Within DSH, 21R-silicon carbide (ε_[1-100] = +3.6%, uniaxial) is found to have a calculated smallest direct gap of 4.067 eV. Measurements on unstrained SiC (3C, F-43m) find a smallest direct gap of 6.0 eV (298 K).
Al4N3P in Pm was studied in vdW-DF-cx, where its mean electron effective mass equals 0.25 m_e.
Within HSE06 hybrid DFT, CrHfC in P3m1 is found to have a net magnetic moment of 0.67 μB/atom.
FeSi (iron monosilicide) in P6/mmm was studied in DFT-LDA, where its net magnetic moment equals 0.50 μB/atom. Measurements on FeSi (phase not stated) find a saturation moment per atom of 0.1 μB (5 K, disordered alloy, per Fe atom, magnetisation measurements).
Cd3HgSTe3 in R3m was studied in OFR2 (remark: doubtful: the gap is so narrow that the bands may be crossed or inverted), where its calculated smallest direct gap equals 0.028 eV.
InPd3Sr2 in R-3m was studied in r²SCAN+D3(BJ)-ATM, where its density of states within about 0.2 eV of the Fermi level equals 0.408 states/eV per atom.
Y4Al3GaO12 in P-1 was studied in r2SCAN meta-GGA, where its formation energy equals -3.48 eV/atom.
Within PET-MAD-S 1.6 (machine-learned potential), In4ZnMgO8 in R3m is found to have a shear modulus (Hill average) of 59.58 GPa, a Young's modulus (Hill average) of 158.5 GPa, an elastic constant C11 of 256.3 GPa, an elastic constant C12 of 121.5 GPa, an elastic constant C13 of 104.6 GPa and an elastic constant C33 of 232.3 GPa.
AgIrSc2 in Fm-3m was studied in GGA-PBEsol, where its phonon-limited resistivity at 300 K equals 12.5 μΩ cm.
Cs3Br2I in P-3m1 was studied in WC, where its formation energy equals -1.84 eV/atom.
Within GGA-PBEsol, PdCd3 in I4/mmm is found to have a volume of 18.0 Å³/atom.
Within GLLB-SC, Ag3As11 in Cm (-2% biaxial strain in the (001) plane) is found to have a calculated band gap of 0.79 eV.
SnPtPd2 in P4/mmm was studied in HSE06 hybrid DFT, where its elastic Debye temperature equals 296.9 K.
chalcopyrite silver indium sulfide in I-42d was studied in GAM, where its calculated smallest direct gap equals 0.934 eV. When it is measured, the band gap is 1.9 eV (chalcopyrite, 298 K, low-temperature form).
Within GGA-PBEsol, Li2AgPO4 in I-42m is found to have an elastic constant C33 of 72.63 GPa, an elastic constant C44 of 42.99 GPa, a Poisson's ratio (Hill average) of 0.318, a longitudinal speed of sound in a polycrystal of 5.378 km/s, a transverse speed of sound in a polycrystal of 2.781 km/s and an elastic Debye temperature of 419.4 K.
SnHfO4 in I-4m2 was studied in GGA-PBEsol, where its calculated band gap equals 3.16 eV.
Within r2SCAN meta-GGA, Rb2SiF2Cl4 in C2/m (remark: doubtful) is found to have a hole mass (harmonic mean over directions) of 1.658 m_e.
Within r²SCAN+D3(BJ), GaBrCl2 in P1 (on the lattice of InBrCl2) is found to have a lowest optical phonon at the zone centre (negative if imaginary) of 60.55 cm⁻¹.
Within sX-LDA, B2CSe in I-42d (at the lattice parameters of B2CS) is found to have a calculated band gap of 1.23 eV.
Within GGA-PBEsol, Sc2InAl2N5 in C2/m (+2% biaxial strain in the (001) plane) is found to have a static dielectric constant of 84.8.
Within MACE-MPA-0 (machine-learned potential), Mo2ZrHf3N6 in P-6m2 is found to have a lowest optical phonon at the zone centre (negative if imaginary) of 56.77 cm⁻¹.
B3PAsSb in P3m1 ((0001) in-plane biaxial strain of -2.25%, no out-of-plane cell relaxation) was studied in PET-MAD-S 1.6 (machine-learned potential), where its energy relative to the unstrained cell equals 17.28 meV/atom and its mean in-plane stress, positive in tension equals -8.992 GPa.
Within r2SCAN meta-GGA, GaAlNP in P-4m2 is found to have a volume of 15.1 Å³/atom.
Within r²SCAN+rVV10, SBr in Aea2 (at a pressure of 6 GPa) is found to have a volume of 22.2 Å³/atom. Experiment gives SBr (Aea2) at ambient pressure a volume of 30.02 Å³/atom (diffraction).